| Crystal | Symmetry | Case | Functional | V/N [Å³/atom] | experimental value |
|---|---|---|---|---|---|
| B2 AgCd | - | - | r²SCAN | 18.8 | volume 18.46 Å³/atom (diffraction) |
| LiNbO3-type zinc metagermanate | R3c | at a pressure of 3 GPa | LDA | 9.3 | - |
| trigonal AuPd2CuSn2 | P3m1 | - | rMS-RPBEl | 16.9 | - |
| trigonal Mg2SiS4 | P-3m1 | under uniaxial strain of +1% in the [11-20] direction | GGA-PBEsol | 19.8 | - |
| Fe3Rh2PdNi6 | Pmm2 | - | HSE | 12.2 | - |
| monoclinic Ag5Cu3 | P2/m | - | EAM (force field) | 15.4 | - |
| Ti2V3Cu | R-3m | - | TM | 14.3 | - |
| HfTa2N | P4/nmm | - | r²SCAN-L | 15.2 | - |
| tetragonal Y2Pd2O5 | P4_2/m | - | GGA-PBEsol | 12.2 | - |
| Zr3Ru2Pt | P4/mmm | - | r²SCAN-L | 18.0 | - |
| orthorhombic CdSnO2 | Pmm2 | at a pressure of 8 GPa | rVV10 | 15.6 | - |
| orthorhombic Pd3S | Cmcm | -2% biaxial strain parallel to (010) | r²SCAN | 15.4 | - |